Computed values

ordered ScIn₀.₅Al₀.₅O₃ (R3), neutral V_O (site 1 of 2), supercell size: 40 atoms, reference: pure elements
functional: DFT (PBE)
defect formation energy: 4.49 eV

ordered ZnSe₀.₅Te₀.₅ (R3m)
functional: DFT (r2SCAN)
volume per atom: 25.6 Å³ per atom

(112̄0)-oriented wurtzite CdTe surface (P6₃mc), 9.3 Å thick
functional: HSE06@PBE
theoretical smallest valence-to-conduction band gap at the same k-point: 2.211 eV
experiment: CdTe (P63mc): band gap 1.47 eV (film, UV-Vis absorption)

ordered Al₀.₅Ga₀.₅Cl₃, Pb_Ga in a sheet, 1 out of 4
functional: PBE0@PBE
theoretical largest energy gap near the Fermi level: 3.059 eV
theoretical energy gap between occupied and unoccupied states: 1.473 eV
net spin magnetic moment per cell: 1 μ_B
max. atomic spin moment ms: 0.198 μ_B

W₂NbCN₂ (P3m1), neutral C_N (next to 3 Nb and 3 W), supercell of 24 atoms
functional: DFT (PBE)
DOS near EF (about ±0.4 eV): 0.229 states/eV per atom

In₃Au₃Sb₂ (Pmm2)
functional: PET-OMAD-S (machine-learned potential)
volume per atom: 24.7 Å³ per atom

V2CoNiSi8 (C2/m)
functional: MS2
DOS near EF (about ±0.4 eV): 0.437 states/eV per atom

Li2N2SO5 (C2)
functional: DFT (LDA)
CBM effective mass: 1.58 m_e

AgKBr₂ (P3̄m1), neutral Ag_K, supercell of 36 atoms
functional: DFT (PBEsol)
theoretical largest energy gap near the Fermi level: 1.807 eV
theoretical energy gap between occupied and unoccupied states: 1.807 eV

InGa2P3 (P3m1)
functional: DFT (r2SCAN)
theoretical smallest valence-to-conduction band gap at the same k-point: 1.457 eV

(001)-oriented NbLuO₄ surface (P2/c), 10.5 Å thick
functional: DFT (PBE)
avg. NN distance rNN: 1.941 angstrom
extent of the slab's atomic coordinates along the surface normal: 9.874 angstrom
minimum distance between any two atoms: 1.836 angstrom

LaAg2 (Fd-3m), neutral Ag interstitial, 24-atom cell
functional: DFT (PBE)
DOS near EF (about ±0.4 eV): 0.735 states/eV per atom